Computed values

Experimentally, Ag2GeS3 (Cmc21) has a smallest direct gap of 2.13 eV (powder, UV-vis diffuse reflectance). G₀W₀@PBE gives Ag2GeS3 [Cmc21] (on the r2SCAN structure) a calculated lowest direct bandgap of 1.77 eV.

Experiment gives BaCuSF (P4/nmm) a band gap of 3.2 eV (298 K, bulk sample, undoped). G₀W₀@HSE06 gives BaCuSF [P4/nmm] (on the r2SCAN structure) a calculated lowest direct bandgap of 3.55 eV.